Crystal & Space group & Case & observed & Method & Remark & Result \\
\hline
Cu$_{2}$ZnSiS$_{3}$Se & Cm, #8 & (010) surface plane, film thickness 7.4 Å & - & r2SCAN+D3(BJ) & - & E$_{vac}$ − E$_{CBM}$ 3.78 eV \\
LaSb & P4/mmm, #123 & (110) surface plane, film thickness 14.6 Å & - & r2SCAN+rVV10 & doubtful & vacuum work function 3.50 eV \\
FrSrF$_{3}$ & Pm$\bar{3}$m, #221 & neutral strontium-site vacancy (V$_{Sr}$), supercell size: 35 atoms & - & r2SCAN+rVV10 & - & M$_{tot}$ per cell 2 μB; largest atomic spin magnetic moment 0.254 μB \\
CsCrI$_{3}$ & Pbcn, #60 & substitutional selenium on the iodine site (Se$_{I}$) (site 1 of 2), 1/24 substitution & - & HSE06 & doubtful & calculated widest DOS gap near the Fermi level E$_{F}$ 0.529 eV \\
Sr$_{3}$In$_{2}$As$_{4}$ & C2/m, #12 & - & - & HSE06 & - & cell length a 14.77 Å; unit-cell parameter b 4.377 Å; lattice parameter c 11.32 Å; density ρ 4.729 g cm⁻³; average nearest-neighbor distance 2.777 Å; angle β between the conventional lattice vectors a and c 130.5 ° \\
Pt6Ni2Al & C2/m & (100) surface, 8.1 Å film & - & HSE06 & - & calculated E$_{gap}$ 0.00 eV \\
Ba$_{4}$CaAg & P4/mmm, #123 & (110) surface plane, film thickness 11.6 Å & - & r2SCAN+SOC & - & vacuum work function 2.29 eV \\
CaLaRh$_{4}$In$_{2}$ & P$\bar{6}$m2, #187 & (11$\bar{2}$0) surface plane, film thickness 4.5 Å & - & PET-OMAD-S (machine-learned potential) & - & surface energy γ 1.08 J m-2 \\
Ba$_{2}$SrPd & Immm, #71 & - & - & PBEsol & without LO-TO splitting & highest optical phonon frequency at Γ 133 cm⁻¹ \\
CaLa$_{2}$CoO$_{6}$ & R$\bar{3}$, #148 & neutral antisite calcium on the lanthanum sublattice (Ca$_{La}$), relative to the pure elements, supercell of 30 atoms & - & r2SCAN+rVV10 & doubtful: it includes the strain energy of another functional's geometry & formation enthalpy 3.07 eV \\
Hf$_{6}$GeAs$_{2}$ & P31m, #157 & neutral oxygen at an interstitial site (O$_{i}$), relative to the pure elements, supercell of 27 atoms & - & mBEEF & doubtful: it includes the strain energy of another functional's geometry & formation enthalpy -4.07 eV \\
ordered Ga$_{0.5}$Al$_{0.5}$P & Pmm2, #25 & neutral antisite phosphorus on the aluminum sublattice (P$_{Al}$) (site 1 of 2), relative to the pure elements, supercell of 48 atoms & - & r2SCAN & - & formation enthalpy 3.50 eV \\
V6W5Mo & C2/m & Ta substituting for W (site 2 of 3), 1 in 10 & - & r2SCAN+SOC & - & N(E) within ~0.4 eV of E$_{F}$ 0.942 states/eV per atom \\
lautite (CuAsS) & - & - & volume = 19.35 Å³/atom (298 K, diffraction) & PBEsol & - & cell volume per atom 18.9 A^3/atom \\
V6Mo & R-3 & (11-20) surface, 11.1 Å film & - & r2SCAN & - & vacuum work function 4.15 eV \\
Mo$_{2}$AlC & R3m, #160 & - & - & HISS & - & calculated E$_{gap}$ 0.00 eV \\